Crystal & Space group & Case & experiment & Functional & Remark & Maximum zone-center phonon frequency (no LO-TO splitting) [cm-1] \\
\hline
ZrZnCoAl & F$\bar{4}$3m & - & - & vdW-DF2 & without LO-TO splitting & 232 \\
CaB$_{2}$Se$_{4}$ & Cccm & - & - & r²SCAN & without LO-TO splitting & 723 \\
In2AlP3 & Imm2 & - & - & r²SCAN & without LO-TO splitting & 421 \\
TiSi$_{2}$ & P6$_{4}$22 & - & - & PBEsol & without LO-TO splitting & 392 \\
Na2Se & Fdd2 & - & - & PET-OMat-S (machine-learned potential) & without LO-TO splitting & 209 \\
4H-GaSe & - & +2% uniaxial strain parallel to [1$\bar{1}$00] & unstrained GaSe (ε, P-6m2): highest zone-centre phonon = 308.6 cm⁻¹ (298 K, A1' mode, Raman) & rVV10 & without LO-TO splitting & 285 \\
La3MnSb & P4mm & - & - & HSE06 & without LO-TO splitting & 315 \\
Ba$_{2}$Sr$_{2}$P$_{2}$O & I4/mmm & - & - & r²SCAN & without LO-TO splitting & 341 \\
RuAl$_{2}$ & I4/mmm & +1.5% uniaxial strain parallel to [001] & - & AM05+SOC & without LO-TO splitting & 444 \\
4H-Ag & P63/mmc & +1.2% uniaxial strain along [11-20] & - & LDA & without LO-TO splitting & 211 \\
MnHgSe2 & R-3m & - & - & r²SCAN & without LO-TO splitting & 300 \\
PdIn$_{2}$ & I4/mcm & - & - & PET-MAD-S 1.6 (machine-learned potential) & without LO-TO splitting & 190 \\
TaTiNb$_{4}$Si$_{4}$ & P4/m & +1% biaxial strain parallel to (001), zero out-of-plane strain & - & r²SCAN & without LO-TO splitting & 468 \\
RhSn & P6$_{3}$/mmc & - & - & PET-OMat-S (machine-learned potential) & without LO-TO splitting & 190 \\
ZrNi$_{2}$As$_{2}$ & P$\bar{3}$m1 & - & - & HSE06 & without LO-TO splitting & 284 \\
Mg$_{2}$PdNi & P4/mmm & - & - & PET-OMat-S (machine-learned potential) & without LO-TO splitting & 314 \\
Mg$_{2}$NiAg & P4/mmm & - & - & LDA & without LO-TO splitting & 297 \\
2H-WSe$_{2}$ & - & - & highest zone-centre phonon = 310 cm⁻¹ (resonant Raman scattering) & rev-vdW-DF2 & without LO-TO splitting & 300 \\
W$_{2}$Ni & I4/mcm & - & - & r²SCAN & without LO-TO splitting & 351 \\
AgAlS$_{2}$ & R$\bar{3}$m & -2.4% uniaxial strain parallel to [1$\bar{1}$00] & - & PBEsol & without LO-TO splitting & 471 \\
In$_{3}$Al$_{2}$N$_{2}$P$_{3}$ & R3m & +1.2% uniaxial strain parallel to [1$\bar{1}$00] & - & PBEsol & without LO-TO splitting & 682 \\
NbGa & Cmcm & under biaxial strain of -1.5% in the (010) plane & - & r²SCAN & without LO-TO splitting & 312 \\
Hf2TiRu3Fe3Pb3 & Imm2 & - & - & r²SCAN & without LO-TO splitting & 236 \\
Ba$_{2}$P & Pnnm & - & - & HSE06 & without LO-TO splitting & 189 \\
LaIrZn & P$\bar{6}$m2 & +1.6% uniaxial strain parallel to [1$\bar{1}$00] & - & HSEsol & without LO-TO splitting & 228 \\
Ag2PbTe3 & Imm2 & - & - & r²SCAN & without LO-TO splitting & 145 \\
Ag2GeTe2S & Cmc21 & at 1 GPa & - & PBEsol & without LO-TO splitting & 315 \\
BeZn$_{2}$STe$_{2}$ & P6$_{3}$mc & under biaxial strain of -1.5% in the (11$\bar{2}$0) plane & - & PBEsol & without LO-TO splitting & 592 \\
B$_{2}$NP & P$\bar{4}$m2 & pressure: 6 GPa & - & PBEsol & without LO-TO splitting & 996 \\
CdSc$_{2}$S$_{4}$ & P$\bar{4}$2m & in the CdAl$_{2}$S$_{4}$ lattice & - & PBEsol & without LO-TO splitting & 405 \\
Mo3S4SeTe & Cm & - & - & GFN1-xTB (tight binding) & doubtful: it relaxed to a cell whose proportions differ from the given one's by over 8%; without LO-TO splitting & 378 \\
MnNiO2 & Cmmm & at 4 GPa & - & r²SCAN & without LO-TO splitting & 526 \\